Q: What does GGA-PBEsol give for a neutral Se vacancy (next to 4 Cd) in Cd2Zn2S3Se (space group P3m1) (48-atom cell)?
A: The calculated max. energy gap near EF is 1.126 eV and the calculated energy separation between the highest filled and lowest empty states is 1.126 eV.

In the lab, CdS (F-43m) shows a volume of 24.81 Å³/atom (diffraction).
Q: What does GGA-PBEsol give for rock-salt CdS (space group Fm-3m, no. 225)?
A: The average volume per atom is 19.7 Å³ per atom.

Task: estimate the HSE06@PBE result for a 2D slab of BiSbTe₃ (space group P2/m, no. 10) (thickness of 2 layers).
Answer: ionisation energy 4.87 eV

Task: estimate the r2SCAN meta-GGA result for TaSiAs (space group P4/nmm, no. 129).
Answer: density of states within about 0.4 eV of the Fermi energy 0.221 states/eV per atom